Computed values

When Nb₈BeCa₇F₄₈ [R3m] is calculated with HSE06, the calculated E_gap is 1.07 eV.

We ran PBEsol on IrBaTe₂ [P4/nmm] and found that its calculated E_gap is 0.00 eV.

In the lab, PdAsP (phase not stated) shows a band gap of 0.45 eV. When PdAsP [P2₁3] is calculated with r2SCAN, the calculated E_gap is 0.00 eV.

We ran r2SCAN on AlZnTl₂LiS₄ [C222] and found that its calculated E_gap is 2.16 eV.

We ran r2SCAN+rVV10 on XeF₈Te [R3̄] and found that its calculated E_gap is 3.53 eV.

When ordered Ge₀.₇₅Si₀.₂₅O₂ [P3₁21] is calculated with HSE06, the calculated E_gap is 5.85 eV.

Experimentally, IrTiSb (F-43m) has an optical gap of 2.4 eV (diffuse reflectance). We ran HSE06 on half-Heusler IrTiSb and found that its calculated E_gap is 1.69 eV.

When La9Pt26B10 [I4mm] is calculated with r2SCAN, the calculated E_gap is 0.00 eV.

When Cs2Nb3Sb3 [P-6m2] is calculated with HSE06, the calculated E_gap is 0.00 eV.

We ran r2SCAN on Ag3VS4 [P-43m] and found that its calculated E_gap is 0.86 eV.

We ran HSE06 on CdN₂H₆F₂ [C2] and found that its calculated E_gap is 5.30 eV.

In experiments on InS (Pnnm), the band gap is 1.9 eV (single crystal, 300 K, optical measurements). We ran DD-r2SCANH with spin-orbit coupling on orthorhombic InS [Pnnm] and found that its calculated E_gap is 1.81 eV.